crystal, symmetry, system, measured, theory, remark, highest Γ-point phonon frequency [cm^-1]
LiNi7, Fm-3m, on the lattice of PtNi7, -, r2SCAN, without LO-TO splitting, 437
Ga4BAs3Sb2, R3m, -, -, PET-OMat-S (machine-learned potential), without LO-TO splitting, 589
Hf2RhAu3, P4mm, "+1% uniaxial strain along [110], other dimensions held", -, r2SCAN, without LO-TO splitting, 166
ordered In0.6Ga0.4As0.4Sb0.6, "R3m, #160", -, -, PBEsol, without LO-TO splitting, 240
tungsten digermanide (WGe2), "I4/mmm, #139", +0.75% uniaxial strain along [100], -, PBEsol, without LO-TO splitting, 269
TiAgF6, P-1, +0.5% biaxial strain in the (001) plane, -, r2SCAN, without LO-TO splitting, 629
β-cristobalite silica, "I-42d, #122", -, SiO2 (P42/mnm): highest zone-centre phonon = 966.2 cm⁻¹ (Raman), r2SCAN, without LO-TO splitting, 1138
YPt3Ge, "P4mm, #99", -, -, HSE06, without LO-TO splitting, 300
GeZr4S3Se7, "P3m1, #156", -, -, rVV10, without LO-TO splitting, 306
KTaAs2, "I-42d, #122", -, -, r2SCAN, without LO-TO splitting, 300
Mg3Cd3Se2Te4, "P3m1, #156", +0.5% biaxial strain in the (0001) plane, -, PBEsol, without LO-TO splitting, 296
NiAu2Si, I4/mmm, -, -, vdW-DF3-opt2, without LO-TO splitting, 198
RuRhAl2, "P4/mmm, #123", -, -, LDA, without LO-TO splitting, 359
YGaO3, R-3c, -, -, HSE06, without LO-TO splitting, 735
BaAuBSe3, "C2/m, #12", at 6 GPa, -, r2SCAN, without LO-TO splitting, 782
In6WO12, "R-3, #148", -, -, r2SCAN, without LO-TO splitting, 819
CaVB4, P6/mmm, -, -, SevenNet-0 (machine-learned potential), without LO-TO splitting, 737
rock-salt titanium nitride, "Fm-3m, #225", +1% biaxial strain in the (111) plane, -, PET-MAD-S 1.6 (machine-learned potential), without LO-TO splitting, 523
ordered ZnYCuAs1.5P0.5, "Cm, #8", "+2% biaxial strain in the (001) plane, other dimensions held", -, PBEsol, without LO-TO splitting, 279
TaW3Mo4, "Pmmm, #47", -1.5% biaxial strain in the (100) plane, -, PBEsol, without LO-TO splitting, 283
Ge3Sb4, "Fd-3m, #227", -, -, PBEsol, without LO-TO splitting, 187
YScAs, "P4/nmm, #129", -, -, PET-MAD-S 1.6 (machine-learned potential), without LO-TO splitting, 287
Sn5Ge4Pb3, "P3m1, #156", -, -, r2SCAN, without LO-TO splitting, 233
manganese aluminum boride MAB phase, -, -1% uniaxial strain along [100], -, PBEsol, without LO-TO splitting, 935
VSb2, I4/mcm, -3% biaxial strain in the (110) plane, -, LDA, without LO-TO splitting, 280
YHf2N3, "I4/mmm, #139", -, -, HSE06, without LO-TO splitting, 525
LuAl, Pm-3m, "+1.6% uniaxial strain along [001], other dimensions held", -, SevenNet-l3i5 (machine-learned potential), without LO-TO splitting, 234
SrOs2O6, "P-31m, #162", +1% biaxial strain in the (0001) plane, -, PBEsol, without LO-TO splitting, 659
NiAlP, "F-43m, #216", -, -, PBEsol, without LO-TO splitting, 320
PbSbTe3, "P21/m, #11", -, -, r²SCAN+rVV10, without LO-TO splitting, 149
In3BN2P2, "P-4m2, #115", +0.75% biaxial strain in the (001) plane, -, PET-OMAD-S (machine-learned potential), without LO-TO splitting, 630
Cd3HgZn3S7, "R3m, #160", -, -, r2SCAN, without LO-TO splitting, 338